CsRbTe2 (space group Pmc21, no. 26), +2% (001) biaxial strain; LDA; calculated lowest direct bandgap: 1.086 eV
Ca3SeC3 (space group Cmmm), +1% uniaxial strain along [010]; r²SCAN; E_strain: 1.054 meV/atom; uniaxial stress σ (positive in tension): 1.595 GPa
face-centered cubic gold, +3% (111) biaxial strain; HSE; mean atomic volume: 18 A^3/atom [expt.: unstrained Au (Fm-3m): volume = 16.96 Å³/atom (diffraction)]
Sn3Pb (space group Pm-3m, no. 221); PET-OMAD-S (machine-learned potential); mean atomic volume: 27 A^3/atom
Hg3ZnSe4 (space group I-42m, no. 121); optB88-vdW; mean atomic volume: 29 A^3/atom
ZnGeN2 (space group R-3m), -1% biaxial strain in the (10-10) plane; r²SCAN; E_strain: 3.039 meV/atom; average in-plane stress (tensile positive): -5.067 GPa
MoSSe (space group P21/m, no. 11), constrained to the ZrSSe lattice; SOGGA; DOS within ~0.2 eV of EF: 0.842 states/eV per atom
SOI2 (space group P21/m), on the lattice of SOBr2; DD-RSH-CAM; calculated bandgap: 1.6 eV
Ba5P4 (space group Cmce, no. 64), +1.5% (001) biaxial strain; r²SCAN; softest optical mode frequency at q = 0 (negative if unstable): 18.99 cm-1; ε∞ (isotropic average): 8.080; mean long-wavelength refractive index: 2.843
KNa2BP2 (space group I4/mmm, no. 139); r2SCANh; calculated bandgap: 2.6 eV
Pt6SiGe (space group I-42m); GGA-PBEsol; calculated bandgap: 0.0 eV
BaNi2P2 (space group I4/mmm), at 4.5 GPa; AM05; DOS within ~0.2 eV of EF: 0.719 states/eV per atom